Crystal  Symmetry  System  experiment  Theory  Remark  Result
Heusler NbRu2Al  -  -  volume 14.43 Å³/atom (diffraction)  optB88-vdW  -  mean atomic volume 15 Å³/atom
NbSTe  R3m  -  -  PBE+D3(BJ)  -  mean atomic volume 22 Å³/atom
LaNiGa2  Cmmm  +1.2% uniaxial strain along [010]  -  PBE  -  a-axis lattice constant 4.259 angstrom; cell length b 17.94 angstrom; c lattice constant 4.231 angstrom; volumetric mass density 6.924 g/cm^3; mean NN distance 2.658 angstrom; distance from gallium to the closest atom in its first coordination shell 2.452 angstrom
ordered CaTi0.5Zr0.5O3  P4/mmm, No. 123  -  -  SevenNet-0 (machine-learned potential)  -  bulk modulus K 168 GPa
PbRuO4  P-42_1m, No. 113  -3% (100) biaxial strain  -  PBE  doubtful: the average over energy may be far from the value at the Fermi level itself, and can even change the other way  near-Fermi-level density of states (DOS, window half-width ≈ 0.4 eV) 0.433 states/eV per atom
beta-BiI  C2/m  -  band gap 0.12 eV (at 316 K, by angle-resolved photoemission, on a single crystal)  GW (G0W0@PBEsol)  -  computed minimum direct band gap 1.320 eV
Co3Pd  Imm2, No. 44  ferromagnetically ordered  -  PBEsol  doubtful: it includes the strain energy of another functional's geometry  heat of formation 0.1 eV per atom
V2InC  P63/mmc  -1.5% biaxial strain in the (0001) plane  -  vdW-DF  -  near-Fermi-level density of states (DOS, window half-width ≈ 0.2 eV) 0.636 states/eV per atom
RbO3Cl  R3m, No. 160  -  -  r2SCAN  -  G_VRH 11.47 GPa; VRH Young's modulus 28.93 GPa; C11 41.59 GPa; C12 13.80 GPa; C13 14.65 GPa
NaCoIrO4  P4_122, No. 91  -  -  r2SCAN  -  net spin moment 0.4 μ_B/atom
CuSnO2  Imma, No. 74  keeping the CdSnO2 lattice  -  LDA  -  net spin moment 0.0 μ_B/atom
W2SSeTe2  P3m1  at 2 GPa  -  LDA  -  mean atomic volume 20 Å³/atom